Calculated properties

| crystal | space group | system | expt. | theory | remark | result |
|---|---|---|---|---|---|---|
| sulvanite Cu$_3$NbSe$_4$ | P-43m, #215 | neutral selenium monovacancy, in the selenium-rich limit | - | r2SCAN meta-GGA | - | formation energy 4.04 eV |
| BaPdZn | P6$_3$/mmc, #194 | - | - | r2SCAN meta-GGA | - | net magnetic moment 0.00 μB/atom |
| CsNaPd$_4$As$_4$(100) surface | Amm2, #38 | terminated at a different atomic plane | - | r2SCAN meta-GGA | - | surface energy 0.39 J/m2 |
| LaCoSn$_2$(010) surface | Cmcm, #63 | spin-paired calculation | - | r²SCAN+rVV10 | - | work function 4.53 eV |
| AcSe | Fm-3m, #225 | - | - | DFT (PBE) | - | net magnetic moment 0.00 μB/atom |
| ZrNF | R-3m, #166 | - | - | HSE06 hybrid DFT | - | theoretical least direct gap 3.42 eV |
| CrTiO$_5$(010) surface | Cc, #9 | spin-paired calculation | - | r²SCAN+rVV10 | - | surface energy 0.73 J/m2 |
| Pb3GeO5 | P21 | - | volume 16.69 Å³/atom (diffraction) | r2SCAN meta-GGA | - | volume 17.2 Å³/atom |
| SnS grown at 550 °C (anion share 1) with Tl at a doping level of 10^18.21 cm⁻³ | - | - | - | Our DFT code (r²SCAN) | - | log10 of the holes per cm³ 20.15; log10 of the compensating charge per cm³ 13.9; log10 of the solubility per cm³ 20.44; supersaturation -0.456 eV |
| NiP$_2$ | Pnnm, #58 | spin-paired calculation | NiP2 (C2/c): formation enthalpy -30.9 kcal/mol (298 K) | r2SCAN meta-GGA | - | formation energy -0.44 eV/atom |
| IrCu$_4$Zn | Cmmm, #65 | - | - | r2SCAN meta-GGA | - | net magnetic moment 0.00 μB/atom |
| Cu3TaTe4 | P-43m | (110) surface | - | HSE06, with the vacuum from r²SCAN+rVV10 | - | ionisation energy by HSE06 4.85 eV; electron affinity by HSE06 at the most stable face 3.12 eV |
| Y3Zr7Pt6 | Amm2 | - | - | r2SCAN meta-GGA | - | volume 20.9 Å³/atom |
| In$_4$TiGe$_3$O$_{14}$ | R-3m, #166 | - | - | r2SCAN meta-GGA | - | density 6.71 g/cm³; energy above competing phases 30 meV/atom; cohesive energy 5.00 eV/atom |
| AgScS$_2$ | Cm, #8 | - | - | r2SCAN meta-GGA | - | formation energy -1.39 eV/atom |
| BaBe$_3$O$_4$ | P6$_3$22, #182 | - | - | r2SCAN meta-GGA | - | density 4.39 g/cm³; cohesive energy 6.04 eV/atom |
| W$_5$Zn$_2$C$_4$ | R3m, #160 | - | - | r2SCAN meta-GGA | - | formation energy -0.06 eV/atom |
| chalcopyrite CdSiAs$_2$ | - | - | - | the study of doping limits (r²SCAN, against HSE06's band edges) | - | p-type doping limit above the valence-band top -0.35 eV; n-type doping limit below the conduction-band bottom 0.03 eV |
| PbBiO2I | I4mm | - | PbBiO2I (alloy, I4/mmm): band gap 2.39 eV (optical absorption edge) | HSE06 hybrid DFT | - | theoretical band gap 2.54 eV |
| Tl3SbO3 | Pc | - | - | r²SCAN+rVV10 | - | volume 22.5 Å³/atom |
| CuScS2 | P3m1 | ion: Cu, by: vacancy | - | the learned potential PET-MAD (on structures that it relaxed and DFT didn't) | - | migration barrier for Cu by vacancies, by a learned potential 0.29 eV; migration barrier for Cu by vacancies in all three directions, by a learned potential 2.97 eV |
| GaSb grown at 600 °C (anion share 0.5) with Cd at a doping level of 10^17.4 cm⁻³ | - | - | - | VASP (PBEsol with hybrid band edges) | in holes, at the solubility limit | log10 of the doping limit per cm³ 19.65 |
| Cs2ZnO2 | I4/mmm | - | - | r²SCAN+rVV10 | - | net magnetic moment 0.00 μB/atom |
| K3V5O14 | P31m | - | - | r2SCAN meta-GGA | - | net magnetic moment 0.00 μB/atom |
| LiYTiO4 | P-421m | - | - | HSE06 hybrid DFT | - | theoretical band gap 4.12 eV |
| HgCd$_2$F$_6$ | Immm, #71 | - | - | HSE06 hybrid DFT | - | theoretical band gap 4.06 eV |
| KLiSiF$_6$ | P6$_3$mc, #186 | - | - | r2SCAN meta-GGA | - | net magnetic moment 0.00 μB/atom |
| Ca$_2$BiI | R-3m, #166 | hydrogen interstitial defect | - | the study of a defect (r²SCAN+rVV10, against HSE06's band edges) | - | defect's formation energy in mid-gap, under the growth that favours it 1.08 eV; formation energy of interstitial H⁺ at the valence-band top 0.96 eV |
| Y(SH)S | P21/m | - | - | HSE06 hybrid DFT | - | theoretical least direct gap 3.12 eV |
| Cd$_2$(SO$_3$)(SO$_4$) | Pm, #6 | - | - | G0W0 with spin-orbit coupling | - | theoretical band gap 5.65 eV |
| BOF | Pmn2$_1$, #31 | - | - | DD-r²SCANH | - | excess of the least direct gap over the band gap by DD-r2SCANH 0.00 eV |
| Ca$_2$PtGaC$_6$ | P-6m2, #187 | - | - | r2SCAN meta-GGA | - | net magnetic moment 0.00 μB/atom |